Simulation summary

When BaSrHf2O6 (Imm2, #44) (+1.12% shear strain between [100] and [010]) is calculated with PBEsol, the calculated electronic band gap is 3.84 eV. We ran rev-vdW-DF2 on ZnSnTe2 (P-6m2) (remark: doubtful: the gap is so narrow that the bands may be crossed or inverted) and found that its calculated electronic band gap is 0.14 eV. Measurements on SiO2 (P42/mnm) at ambient pressure find an optical gap of 8.75 eV (single crystal, 290 K, optical absorption threshold). We ran r2SCAN on rutile-type silicon(IV) oxide (at 9 GPa) and found that its calculated electronic band gap is 6.20 eV. As measured, unstrained HfS2 (P-3m1) has a band gap of 1.9 eV. We ran HSE06@PBE on 1T-HfS2 (P-3m1) (+2.4% biaxial strain in the (0001) plane) and found that its calculated electronic band gap is 1.91 eV. Experimentally, YN (Fm-3m) has a band gap of 1.5 eV. We ran r2SCAN+SOC on yttrium(III) nitride (YN) (P63/mmc, #194) and found that its calculated electronic band gap is 1.11 eV. When Li2TaNbO6 (I4mm, #107) (+0.75% biaxial strain in the (001) plane) is calculated with BLYP, the calculated electronic band gap is 1.90 eV. When Al4TeSe2S (P3m1, #156) is calculated with HSE06@PBE, the calculated electronic band gap is 1.06 eV. When Cd2HgZnS4 (P3m1, #156) (-0.8% biaxial strain in the (0001) plane) is calculated with HSE06@PBE, the calculated electronic band gap is 1.57 eV. When unstrained Ba2ZrTiO6 (alloy, Pm-3m) is measured, the band gap is 3.3 eV (diffuse reflectance). When Ba2ZrTiO6 (P4/mmm, #123) (+2.25% shear strain between [001] and [100]) is calculated with HSE06, the calculated electronic band gap is 3.69 eV. When KLaHfTiO6 (Pmm2, #25) (+2.4% biaxial strain in the (100) plane) is calculated with r2SCANh, the calculated electronic band gap is 3.74 eV. We ran AM05 on GeSiN2O (Cm) (-3.6% biaxial strain in the (001) plane, other dimensions held) and found that its calculated electronic band gap is 4.31 eV. We ran r2SCAN on CaZn2Cu3 (Cmmm, #65) (+1.5% uniaxial strain along [100]) and found that its calculated electronic band gap is 0.00 eV. We ran GW (G₀W₀@PBEsol) on YScInN3 (I4mm, #107) and found that its calculated electronic band gap is 1.47 eV. We ran revPBE on CoPt3Cu2 (P3m1, #156) and found that its calculated electronic band gap is 0.00 eV. When Cd2Zn3S3Te2 (R3m, #160) (-1% biaxial strain in the (11-20) plane) is calculated with PBEsol, the calculated electronic band gap is 0.00 eV. We ran GW (G₀W₀@PBE) on hexagonal YAlO3 (P63/mmc) and found that its calculated electronic band gap is 5.56 eV. When HfSnO4 (Cmmm, #65) (-1.2% uniaxial strain along [001]) is calculated with optB88-vdW, the calculated electronic band gap is 2.53 eV. We ran LAK on NiFe2 (Fm-3m, #225) and found that its calculated electronic band gap is 0.00 eV. We ran HSE06 on LuYSi2O7 (C2/c, #15) and found that its calculated electronic band gap is 6.55 eV. When ordered Sn0.5Ge2.5N4 (R-3m, #166) is calculated with HSE06@PBE, the calculated electronic band gap is 2.17 eV. We ran r2SCAN on ordered AlAs0.25Sb0.75 (R3m, #160) (+3% biaxial strain in the (0001) plane) and found that its calculated electronic band gap is 0.58 eV. When Zn3GeO4 (Cm) (on the lattice of Sn3GeO4) is calculated with rev-vdW-DF2 (remark: doubtful: a control may not isolate what it is meant to, or may not be quite as described), the calculated electronic band gap is 0.00 eV. When Si0.5Ge0.5 (alloy, amorphous) is measured, the optical gap is 1.45 eV (film, hydrogenated a-Si,Ge:H, about 50 at.% Ge, glow discharge, Tauc plot). When ordered Si0.5Ge0.5 (R-3m, #166) (-2% uniaxial strain along [11-20]) is calculated with HSE03, the calculated electronic band gap is 0.65 eV. When Si3Ge2Sn (P3m1, #156) (-0.5% biaxial strain in the (0001) plane) is calculated with B3LYP, the calculated electronic band gap is 1.47 eV.